First-principles data

EAM (force field) run on AgCo3 (P-6m2, no. 187) finished: single-crystal elastic constant C44 = 47.79 GPa, νH = 0.350, longitudinal acoustic velocity (polycrystalline average) = 4.914 km/s, vt (polycrystal) = 2.358 km/s, Debye temperature (elastic) = 337.6 K
PBEsol run on ZrCuSiAs (P4/nmm), -1% biaxial strain in the (001) plane finished: cell volume per atom = 15.6 Å3/atom
r2SCAN run on MoTa (R-3m, no. 166) finished: ΔEf = -0.12 eV per atom
r2SCAN run on MoCSi (I4mm, no. 107), +3% (001) biaxial strain, out-of-plane dimension fixed finished: mean NN distance = 2.044 Å, d_min(Mo–first shell) = 2.173 Å, longest Mo–neighbour distance in the first coordination sphere = 2.173 Å
PBE0@PBE run on MoW2S6 (P3m1, no. 156) finished: calculated energy gap = 2.14 eV
rSCAN run on orthorhombic platinum monogermanide, +1.5% (001) biaxial strain finished: density of states within about 0.2 eV of the Fermi energy = 0.226 states/eV per atom
PBEsol run on Ni4La3Si4 (Immm, no. 71), +1% (001) biaxial strain finished: a-axis lattice constant = 4.112 Å, length of lattice vector b = 4.186 Å, length of lattice vector c = 23.15 Å, crystal density = 6.364 g cm⁻³, mean NN distance = 2.545 Å, d_min(Ni–first shell) = 2.335 Å; vs experimental value: Ni4La3Si4 (Immm): a = 4.13, b = 4.176, c = 23.578 Å (X-ray diffraction, on the paper's own axes)
PET-MAD-S 1.6 (machine-learned potential) run on Mo3NbC2N2 (P3m1, no. 156) finished: cell volume per atom = 10.5 Å3/atom
PBE+D3(BJ)+U run on Zn2RbAsS (I-4m2, no. 119) finished: cell volume per atom = 26.0 Å3/atom
PBEsol run on GaIn2As2Sb (P3m1, no. 156) finished: cell volume per atom = 28.5 Å3/atom
PBE run on ZrWO2 (P-6), at 8 GPa finished: cell volume per atom = 11.7 Å3/atom
PBEsol run on gallia (P-3m1, no. 164) finished: crystal density = 5.800 g cm⁻³, mean NN distance = 1.947 Å, a-axis lattice constant = 2.999 Å, length of lattice vector c = 6.890 Å, mean bond length between the Ga site and its 7 nearest neighbours = 2.187 Å; vs experimental value: Ga2O3 (corundum, R-3c): density = 6.44 g/cm³ (calculated from unit cell)
PBEsol run on tungsten(IV) oxide (P42/mnm, no. 136), with the lattice vectors of SnO2 finished: min. optical phonon freq. at Γ (imag. as negative) = -360.9 1/cm
optB88-vdW run on CdI2-type palladium ditelluride, pressurized to 3 GPa (remark: doubtful) finished: mean magnitude of the group velocity on the Fermi surface = 6.133 10⁵ m/s
PBE run on Ag2As2S3Te3 (Cm) finished: ΔEf = 0.02 eV per atom
GFN1-xTB (tight binding) run on CSi5 (P-6m2, no. 187), +0.5% (0001) biaxial strain finished: cell volume per atom = 18.4 Å3/atom
PBE+D3(BJ) run on ZnCdSn2O6 (R3) (remark: doubtful: it includes the strain energy of another functional's geometry) finished: ΔEf = -1.48 eV per atom
PBE0@PBE run on PbZrBa2O6 (P4/mmm, no. 123), ε = +3% along [001], all other strain components zero finished: calculated energy gap = 2.09 eV
LDA run on ordered Ge0.5Si0.5O2 (Cmmm, no. 65), ε = +3% along [010], all other strain components zero (remark: doubtful: it includes the strain energy of another functional's geometry) finished: E(ε) − E(0) = 22.19 meV/atom
PBE0 run on bismuth chromite (R32, no. 155), uniaxial strain ε = -1% along [0001] finished: maximum site-projected spin moment = 2.475 Bohr magnetons; vs experimental value: unstrained BiCrO3 (C2/c): ordered moment = 2.55 μB (for Cr, by neutron diffraction)
PBE run on CsLiCdF4 (P4/mmm), on the lattice of CsLiCoF4 finished: conduction-band effective mass = 0.56 m_0
MACE-MPA-0 (machine-learned potential) run on W3MoO12 (P4), -1.5% biaxial strain in the (001) plane finished: cell volume per atom = 14.0 Å3/atom
PBEsol run on HgCs2S2 (Pbam, no. 55) (remark: without LO-TO splitting) finished: highest Γ-point phonon frequency = 372 1/cm
PBEsol run on Cd2La (P6/mmm, no. 191) finished: min. optical phonon freq. at Γ (imag. as negative) = 72.58 1/cm